S2SeZn3 (space group P3m1), biaxial ε_∥ = +4.5%, (0001) plane by optB88-vdW -> mean electron effective mass 0.13 m_e
titanium (space group P6/mmm), biaxial ε_∥ = +0.8%, (11-20) plane by DFT-LDA -> strain normal to the (11-20) plane -0.634 %
ordered BaZr0.5Ti0.5O3 (space group Fm-3m), under uniaxial strain of +1.5% in the [110] direction by AM05 -> calculated band gap 2.27 eV; vs experiment: unstrained BaZr0.5Ti0.5O3 (alloy, Pm-3m): band gap 3.3 eV (diffuse reflectance)
ordered In0.4Al0.6P0.4As0.6 (space group R3m) by MACE-MPA-0 (machine-learned potential) -> shear modulus (Hill average) 30.11 GPa, Young's modulus (Hill average) 79.35 GPa, elastic constant C11 122.8 GPa, elastic constant C12 52.94 GPa, elastic constant C13 41.86 GPa, elastic constant C33 133.4 GPa
BrCsF (space group I4/mmm), biaxially strained by +1.5% in the (001) plane, cell otherwise fixed by GGA-PBE -> energy relative to the unstrained cell 1.899 meV/atom, mean in-plane stress, positive in tension 0.638 GPa
KO6ScZr2 (space group Amm2) by GGA-PBEsol -> volume 13.9 Å³/atom
zinc-blende gallium antimonide (space group F-43m) by DFT-LDA -> calculated band gap 0.00 eV; vs experiment: band gap 0.7 eV (zincblende, 300 K)
hexagonal rhenium diboride by DFT-LDA -> volume 8.8 Å³/atom; vs experiment: volume 9.08 Å³/atom (diffraction)
ErZrC4 (space group Pmmm) by GGA-PBEsol -> net magnetic moment 0.40 μB/atom
cubic potassium tantalate by GGA-PBE -> volume 13.0 Å³/atom; vs experiment: volume 12.69 Å³/atom (298 K, diffraction)
HfO8Ti2W (space group P-4m2), biaxial ε_∥ = +3%, (110) plane by GGA-PBE -> strain normal to the (110) plane -3.164 %
Si8TaTi2V (space group C222) by GGA-PBEsol -> formation energy -0.63 eV/atom
C3GeSi4 (space group P-43m), under uniaxial strain of +0.5% in the [111] direction by GGA-PBE -> lattice constant a 4.701 Å, density 3.532 g/cm³, mean distance to the nearest neighbour 2.009 Å, shortest distance from Ge to its first shell of neighbours 2.226 Å, longest distance from Ge to its first shell of neighbours 2.228 Å, mean transverse strain -0.090 %
ordered Hf0.25Ti0.75O2 (space group C2/m), under uniaxial strain of -1.5% in the [001] direction by PET-OMat-S+D3(BJ) (machine-learned potential) -> energy relative to the unstrained cell 1.027 meV/atom, uniaxial stress, positive in tension -2.029 GPa
AgHf (space group P4/nmm) by PET-OMAD-S (machine-learned potential) (remark: without LO-TO splitting) -> highest zone-center phonon frequency 165 cm-1
CuAu-type copper indium diselenide, P = 0.5 GPa by GGA-PBEsol -> change in volume -0.753 %
Al3InO6 (space group R3), on the lattice of Al3GaO6 by GGA-PBEsol -> mean distance to the nearest neighbour 1.855 Å, mean distance from the In site to its 6 nearest neighbours 2.136 Å
ordered NaBiS1.5Se0.5 (space group Imm2) by GGA-PBE -> longest distance from S to its first shell of neighbours 3.176 Å
antiperovskite AlCSc3 (space group Pm-3m) by GGA-PBE -> shear modulus (Hill average) 83.73 GPa, Young's modulus (Hill average) 196.9 GPa, elastic constant C11 220.4 GPa, elastic constant C12 41.58 GPa, elastic constant C44 80.13 GPa, Poisson's ratio (Hill average) 0.176
O6Pb2SnTi (space group Pmm2), cell parameters taken from Ba2TiSnO6 by GGA-PBE -> lowest optical phonon at the zone centre (negative if imaginary) -117.3 cm⁻¹, mean electronic relative permittivity 6.314, long-wavelength refractive index (mean over directions) 2.513
Sc2GaIn3N6 (space group Cm), -3% biaxial strain in the (100) plane, other dimensions held by GGA-PBE (remark: doubtful) -> hole mass (harmonic mean over directions) 0.477 m_e
ZnSiN2 (space group P-6m2) by HSE -> calculated band gap 0.00 eV
ILuPTl (space group R3m), biaxial ε_∥ = -3.6%, (0001) plane by HSE06@PBE (remark: doubtful: the step to a band edge, which was taken from another method's bands, may not hold here) -> calculated band gap 2.47 eV
Cl2I2Ta (space group Immm), [010]–[100] shear strain: +2.25% by r²SCAN+D3(BJ) -> calculated smallest direct gap 1.370 eV